First-principles data

ScInN2 (R-3m), -1.5% uniaxial strain along [0001] by optB88-vdW (remark: without LO-TO splitting) => highest phonon wavenumber at q = 0 (without LO–TO splitting) 569 cm-1
orthorhombic ordered PbZr<sub>0.5</sub>Ti<sub>0.5</sub>O<sub>3</sub> (Amm2) by MACE-MPA-0+D3(BJ) (machine-learned potential) (remark: without LO-TO splitting) => highest phonon wavenumber at q = 0 (without LO–TO splitting) 703 cm-1
tetragonal HfO<sub>2</sub> by DFT (PBEsol) (remark: without LO-TO splitting) => highest phonon wavenumber at q = 0 (without LO–TO splitting) 665 cm-1 [measured: HfO2 (monoclinic, P21/c): highest zone-centre phonon 774 cm⁻¹ (highest Raman-active mode, Raman spectroscopy)]
InTe (Fm-3m), -3.6% biaxial strain in the (001) plane, other dimensions held by PET-OMat-S (machine-learned potential) (remark: without LO-TO splitting) => highest phonon wavenumber at q = 0 (without LO–TO splitting) 107 cm-1
rhombohedral B1 Ga1 P2 (R3m), biaxially strained by -1% in the (0001) plane by PET-OMAD-S (machine-learned potential) (remark: without LO-TO splitting) => highest phonon wavenumber at q = 0 (without LO–TO splitting) 709 cm-1
hexagonal Ge1 Hf1 O4 (P-6m2) by SevenNet-0 (machine-learned potential) (remark: without LO-TO splitting) => highest phonon wavenumber at q = 0 (without LO–TO splitting) 1036 cm-1
MoSSe (P-6m2), +1% biaxial strain in the (0001) plane by GFN1-xTB (tight binding) (remark: doubtful: it relaxed to a cell whose proportions differ from the given one's by over 8%; without LO-TO splitting) => highest phonon wavenumber at q = 0 (without LO–TO splitting) 384 cm-1 [measured: MoSSe (Janus 2H-type monolayer, P3m1): highest zone-centre phonon 444 cm⁻¹ (monolayer, 10 K, Raman)]
rutile (TiO<sub>2</sub>), biaxially strained by +3% in the (110) plane by DFT-LDA (remark: without LO-TO splitting) => highest phonon wavenumber at q = 0 (without LO–TO splitting) 775 cm-1 [measured: unstrained TiO2 (rutile, P42/mnm): highest zone-centre phonon 826 cm⁻¹ (Raman-active B2g mode)]
orthorhombic Ba2 O6 Sc1 Ta1 (Pmm2) by DFT (PBEsol) (remark: without LO-TO splitting) => highest phonon wavenumber at q = 0 (without LO–TO splitting) 751 cm-1
SmO (Fm-3m) by DFT (PBE) (remark: without LO-TO splitting) => highest phonon wavenumber at q = 0 (without LO–TO splitting) 268 cm-1
CSi9 (I-4) by PET-OMat-S (machine-learned potential) (remark: without LO-TO splitting) => highest phonon wavenumber at q = 0 (without LO–TO splitting) 673 cm-1
hexagonal Na2 Pt1 (P6<sub>3</sub>/mmc) by DFT-LDA (remark: without LO-TO splitting) => highest phonon wavenumber at q = 0 (without LO–TO splitting) 239 cm-1
monoclinic Lu4 O4 Se4 Ti1 (C2/m) by MACE-MPA-0 (machine-learned potential) (remark: without LO-TO splitting) => highest phonon wavenumber at q = 0 (without LO–TO splitting) 544 cm-1
orthorhombic C1 Ge1 Sn4 (Imm2) by PET-MAD-S 1.6 (machine-learned potential) (remark: without LO-TO splitting) => highest phonon wavenumber at q = 0 (without LO–TO splitting) 457 cm-1
rhombohedral Li1 Sc1 Te2 (R-3m) by DFT (PBEsol) (remark: without LO-TO splitting) => highest phonon wavenumber at q = 0 (without LO–TO splitting) 264 cm-1
rhombohedral As1 Cd2 Cl1 (R3m), biaxially strained by +0.8% in the (0001) plane by PET-OMAD-S (machine-learned potential) (remark: without LO-TO splitting) => highest phonon wavenumber at q = 0 (without LO–TO splitting) 214 cm-1
AlRhCo2 (R-3m) by MACE-MPA-0 (machine-learned potential) (remark: without LO-TO splitting) => highest phonon wavenumber at q = 0 (without LO–TO splitting) 305 cm-1
monoclinic Co3 Pd2 (C2/m) by MACE-MPA-0 (machine-learned potential) (remark: without LO-TO splitting) => highest phonon wavenumber at q = 0 (without LO–TO splitting) 207 cm-1
trigonal ordered InP<sub>0.25</sub>As<sub>0.25</sub>Sb<sub>0.5</sub> (P3m1) by DFT (PBEsol) (remark: without LO-TO splitting) => highest phonon wavenumber at q = 0 (without LO–TO splitting) 297 cm-1
hexagonal CdS by r2SCAN+D3(BJ)-ATM (remark: without LO-TO splitting) => highest phonon wavenumber at q = 0 (without LO–TO splitting) 300 cm-1 [measured: CdS (F-43m): highest zone-centre phonon 246 cm⁻¹ (film, 4.1 nm, 100 K, in situ resonant Raman)]
CSiO4 (F-43m) by DFT (PBE) (remark: without LO-TO splitting) => highest phonon wavenumber at q = 0 (without LO–TO splitting) 1285 cm-1
2H-Au, biaxially strained by -1.6% in the (11-20) plane by DFT (PBE) (remark: without LO-TO splitting) => highest phonon wavenumber at q = 0 (without LO–TO splitting) 140 cm-1
Pb3SSe2 (P-3m1) by DFT (PBE) (remark: without LO-TO splitting) => highest phonon wavenumber at q = 0 (without LO–TO splitting) 194 cm-1
orthorhombic Al3 As2 Sb1 (Imm2) by PET-MAD-S 1.6 (machine-learned potential) (remark: without LO-TO splitting) => highest phonon wavenumber at q = 0 (without LO–TO splitting) 349 cm-1
hexagonal Cl1 Mg2 P1 (P-6m2) by DFT (PBEsol) (remark: without LO-TO splitting) => highest phonon wavenumber at q = 0 (without LO–TO splitting) 340 cm-1
Nb1 S2, sheet by DFT (PBEsol) (remark: without LO-TO splitting) => highest phonon wavenumber at q = 0 (without LO–TO splitting) 389 cm-1
ilmenite-type ZnSnO3 (R-3), +3% biaxial strain in the (0001) plane by DFT (PBEsol) (remark: without LO-TO splitting) => highest phonon wavenumber at q = 0 (without LO–TO splitting) 572 cm-1
L10 NiFe by DFT (PBEsol) (remark: without LO-TO splitting) => highest phonon wavenumber at q = 0 (without LO–TO splitting) 300 cm-1
Sn3Si5 (P-43m), +2.4% uniaxial strain along [111], other dimensions held by MACE-MPA-0 (machine-learned potential) (remark: without LO-TO splitting) => highest phonon wavenumber at q = 0 (without LO–TO splitting) 354 cm-1
SnO2 (P42/mnm), on the lattice of RuO2 by DFT (PBE) (remark: without LO-TO splitting) => highest phonon wavenumber at q = 0 (without LO–TO splitting) 922 cm-1 [measured: unstrained SnO2 (rutile, P42/mnm): highest zone-centre phonon 782 cm⁻¹ (single crystal, B2g)]
orthorhombic Ni1 Pt1 W2 (Pmmm), biaxially strained by +0.5% in the (001) plane by EAM (force field) (remark: without LO-TO splitting) => highest phonon wavenumber at q = 0 (without LO–TO splitting) 208 cm-1
Te2 W1, sheet by DFT (PBEsol) (remark: without LO-TO splitting) => highest phonon wavenumber at q = 0 (without LO–TO splitting) 247 cm-1